First-principles data

H4B2O4 (space group P21/c) / PBE+D3 / lattice constant a: 7.523 angstrom / b-axis length: 7.620 angstrom / lattice parameter c: 7.196 angstrom / lattice parameter β: 117.69 °
Sr2Nb2O7 (space group Cmc21, No. 36) / HSE06+D3 / calculated minimum direct energy gap: 4.46 eV; vs experimental value: band gap 3.87 eV (layered perovskite, powder, UV-vis diffuse reflectance spectroscopy)
cubic spinel ZnGa2O4 / DFT (LDA) / ΔHf: -2.10 eV per atom
calcite-type FeCO3 / rev-vdW-DF2 / ΔHf: -1.27 eV per atom; vs experimental value: formation enthalpy -178.7 kcal/mol (siderite, 298 K)